Formula; Symmetry; System; measured; Method; Computed energy band gap [eV]
AlMoIrRh; Pmmm; -; -; DFT-HSE06; 0.00
RbCaH3; Pm-3m; +0.8% biaxial strain in the (001) plane; -; AK13; 6.01
YRu2BP; Cmcm; -; -; HISS; 0.00
PbSrPBr; R3m; +0.5% uniaxial strain along [1-100]; -; vdW-DF-cx; 1.44
TiSe2; P63mc; at 4 GPa; TiSe2 (1T, normal state (1x1x1), P-3m1) at ambient pressure: band gap 0.07 eV (300 K, earlier equilibrium experiments); HSE06+D3(BJ); 0.00
AlSb; F-43m; -; band gap 1.6 eV (zincblende, 0 K); AM05; 1.23
PtS2Cl6; P-1; -; -; DFT (LDA); 1.56
NbPd; P4/nmm; -; -; DFT-r2SCAN; 0.00
Ba3HfMn2O9; P-3m1; +3% shear deformation between [0001] and [11-20]; -; PBEsol+DMFT; 1.85
Na2InGaTe4; I-42m; -; -; DFT-HSE06; 1.23
Al4SnSb2Se; I-42m; cell parameters taken from Ga4SnSb2Se; -; HSE12s; 1.48
Y2ZnIn; Imm2; -; -; DFT (LDA); 0.00
Ga3Al5Sb7As; R3m; -; -; DFT-HSE06; 0.81
In3Ga2P2As3; Imm2; -; -; MS2; 0.52
CaPb2Te3; Immm; -1% uniaxial strain along [010]; -; PBE0; 2.30
C6H16O14; P-1; -; -; rVV10; 4.78